With r2SCAN, we obtain for TaHf5 intermetallic (space group P-62m) a heat of formation of 0.09 eV/atom.

Calculations on ZrSi (space group Fm-3m) with PET-OMat-S (machine-learned potential) yield a bulk elastic modulus of 109 GPa.

Calculations on Ca4GeN4 (space group P21/c) with HSE06 yield a theoretical energy gap of 2.46 eV.

Calculations on ordered In0.5Ga0.5N (space group P-4m2) (ε_biax = -1% in the (001) plane) with r2SCAN yield a theoretical energy gap of 0.65 eV. In experiments on In0.5Ga0.5N (alloy, wurtzite, P63mc), the band gap is 1.75 eV (film, 295 K, optical absorption).

With HSE06@PBE, we obtain for a sheet of HgZnCl4 (+3% uniaxial strain in its plane, at right angles to a shortest lattice vector, other dimensions held) a CBM depth below vacuum of 4.73 eV.

With SCAN, we obtain for ordered PtPdGe0.5Si1.5 (space group Pm) (-3.6% axial strain in the [100] direction) a density of states N(E) averaged over approximately EF ± 0.2 eV of 0.267 states/eV per atom.

Calculations on MgZrOs2C4 (space group P4mm) (-2% biaxial strain in the (110) plane) with PBE yield an out-of-plane strain ε⊥ for the (110) orientation of 2.312 %.

Calculations on ordered Hf0.5Zr0.5Si0.5Ge0.5O4 (space group I-4m2) (ε_biax = +2.4% in the (001) plane) with PBE yield an electron band mass of 2.15 m0.

With r2SCAN+D3(BJ), we obtain for ordered W0.25Mo0.75S1.5Se0.5 (space group Pm) (-0.5% axial strain in the [010] direction) (remark: doubtful) an electron band mass of 0.68 m0.

Calculations on SnWO5 (tin tungsten oxide) (space group I4mm) with PW91 yield a cell volume per atom of 19.3 Å³ per atom.

Calculations on ReSTe (space group R3m) with LDA yield a density of states N(E) averaged over approximately EF ± 0.2 eV of 0.775 states/eV per atom and an average electron speed at the Fermi level of 3.053 10⁵ m/s.

Calculations on ordered Ga0.5In1.5O3 (space group R3) with MS2 (remark: doubtful) yield a reciprocal of the direction-averaged inverse hole effective mass of 1.674 m0.

Calculations on Sn2Mn4O9F2 (space group C2/m) with PBE+U yield a magnetic moment of 0.71 μB/atom.

Calculations on hexagonal CdTe (ε_biax = +2% in the (11-20) plane) with PBEsol yield an out-of-plane strain ε⊥ for the (11-20) orientation of -1.895 %.

Calculations on Ti3WSe5Te3 (space group P3m1) with optB88-vdW yield a density of states N(E) averaged over approximately EF ± 0.4 eV of 0.570 states/eV per atom.

With PBEsol, we obtain for α-quartz SiO2 (space group P3221) (-4.5% biaxial strain in the (0001) plane) an out-of-plane strain ε⊥ for the (0001) orientation of 0.990 %.

With LDA, we obtain for YSc4InN6 (yttrium scandium indium nitride) (space group Cm) (-1.5% axial strain in the [010] direction) an electron band mass of 0.26 m0.

Calculations on ordered Hf0.5Ti0.5N (space group P-6m2) with PBE yield a wavenumber of the lowest-lying optical phonon at the Brillouin zone centre (negative if imaginary) of 178.3 cm⁻¹.

With MACE-MPA-0 (machine-learned potential), we obtain for Sc2CaSnO6 (scandium calcium tin oxide) (space group R3) a bulk elastic modulus of 146 GPa.

Calculations on Rb2TlCr3F12 (rubidium thallium chromium fluoride) (space group R-3m) with PBE+U yield a heat of formation of -2.98 eV/atom.

Calculations on anyuiite (AuPb2) with LDA yield a mass per unit volume of 13.77 g/cc, an avg. NN distance rNN of 2.980 Å, a unit cell dimension a of 7.246 Å, a cell parameter along the c axis of 5.617 Å and an average distance from the Pb site to its 15 nearest neighbors of 3.481 Å. As measured, AuPb2 (I4/mcm) has a = 7.325, c = 5.655 Å (CuAl2 type).

Calculations on Pd4Au3Ag2Cd3 intermetallic (space group P-3m1) with r2SCAN yield a cell volume per atom of 17.1 Å³ per atom.

Calculations on CdHgV2O7 (space group Ima2) with r2SCAN yield a magnetic moment of 0.00 μB/atom.

Calculations on In4SeS3 (space group P3m1) with LDA yield a reciprocal of the direction-averaged inverse hole effective mass of 0.192 m0.

Calculations on PdAuSn8 intermetallic (space group C222) (ε_biax = -1% in the (001) plane) with MACE-MPA-0 (machine-learned potential) yield an E_strain of 1.283 meV/atom and an average in-plane stress (σxx + σyy)/2 (tensile > 0) of -0.818 GPa.

With HSE03, we obtain for Sc2GeSiO7 (space group Cm) a theoretical energy gap of 6.26 eV.

With vdW-DF-C09, we obtain for MgGeN2 (space group R-3m) ((0001) biaxial strain, ε∥ = +2%, ε⊥ = 0) (remark: without LO-TO splitting) a highest Γ-point phonon frequency of 627 cm⁻¹.

Calculations on β-SnCsI3 with PET-OMat-S (machine-learned potential) yield a heat of formation of -1.08 eV/atom.

With PBE, we obtain for ordered Sn0.5Ge0.5O2 (space group Pmn21) (ε_biax = -2.4% in the (001) plane) (remark: doubtful) an E_strain of 12.12 meV/atom.

Calculations on rock-salt CdSe with PBE yield a Poisson's ratio (Voigt–Reuss–Hill average) of 0.305, a speed of sound (longitudinal, polycrystalline) of 3.807 km/s, a transverse acoustic velocity vT in polycrystalline form of 2.017 km/s and a Debye temperature (elastic) of 234.4 K. In the lab, CdSe (P63mc) shows a Poisson's ratio of 0.37, a longitudinal speed of sound of 3.86 km/s (single crystal, 300 K, piezoelectrically active mode), a transverse speed of sound of 1.622 km/s (polycrystal, 295 K, ultrasonic pulse-echo) and a Debye temperature of 181 K.

Calculations on CoTe (cobalt telluride) (space group P63/mmc) with PBEsol yield a mass per unit volume of 9.268 g/cc, an avg. NN distance rNN of 2.576 Å, a unit cell dimension a of 3.852 Å, a cell parameter along the c axis of 5.201 Å and an average distance from the Co site to its 8 nearest neighbors of 2.582 Å. As measured, it has a density of 8.8 g/cm³ (hexagonal, 298 K) and a = 3.89, c = 5.373 Å (B8_1).

With PBE+U, we obtain for Ag4VF7 (silver vanadium fluoride) (space group Cm) a magnetic moment of 0.17 μB/atom.